LDA run on BaCd₂As₂ (space group P-3m1, #164), same cell size and shape as BaCd₂P₂ finished: theoretical smallest direct gap = 0.439 eV; vs observed: unstrained BaCd2As2 (CaAl2Si2-type trigonal, P-3m1): band gap = 0.4 eV (ceramic, four-probe electrical resistivity versus temperature)